DFT results

Within DFT (PBEsol), potassium oxide (K2O) (space group P4_2/mnm) is found to have a volume of 25.4 Å³/atom. In the lab, K2O (Fm-3m) shows a volume of 22.22 Å³/atom (diffraction). Within hybrid DFT (HSE06), NbVC2 (space group Pmm2) is found to have a near-Fermi-level density of states (DOS, window half-width ≈ 0.2 eV) of 0.553 states/eV per atom and a mean Fermi speed of 3.482 10⁵ m/s. GaHg3La4 (space group R-3m) was studied in HSEsol+SOC, where its theoretical electronic band gap equals 0.00 eV. Within LDA+U, PdO2 (space group R-3m) (remark: doubtful: it relaxed to a cell whose proportions differ from the given one's by over 8%) is found to have a modulus of rigidity (Hill average) of 49.31 GPa, a Hill Young's modulus EH of 128.2 GPa, a second-order elastic constant C11 of 325.7 GPa, a second-order elastic constant C12 of 108.1 GPa, a second-order elastic constant C13 of 53.30 GPa and a second-order elastic constant C33 of 89.35 GPa. Within DFT (PBEsol), potassium tantalate (KTaO3) (space group R-3) is found to have a theoretical electronic band gap of 4.60 eV. In the lab, KTaO3 (Pm-3m) shows a band gap of 3.6 eV (n-type). Within DFT (PBEsol), bismuth dioxide (BiO2) (space group C2/c) (under uniaxial strain of +3% in the [001] direction) is found to have a static dielectric constant ε0 of 27.7. SbNO (space group Cc) ((001) plane strained biaxially by +1%) was studied in DFT (r2SCAN), where its static dielectric constant ε0 equals 7.2. Within hybrid DFT (HSE06), NiTi2B2 (space group Cmmm) is found to have a theoretical electronic band gap of 0.00 eV. Within PET-MAD-S 1.6 (machine-learned potential), stannite-type CZTS is found to have a volume of 19.9 Å³/atom. Experimentally, Cu2ZnSnS4 (I-4) has a volume of 20.02 Å³/atom (293 K, diffraction). ZnIrBa2N (space group P4/mmm) was studied in r2SCAN+SOC, where its theoretical electronic band gap equals 0.00 eV. SiGe5 (space group P6_3mc) was studied in PET-OMAD-S (machine-learned potential) (remark: without LO-TO splitting), where its highest Γ-point phonon frequency equals 382 cm-1. Within DFT (r2SCAN), AlIrTa (space group Imma) (remark: without LO-TO splitting) is found to have a highest Γ-point phonon frequency of 544 cm-1.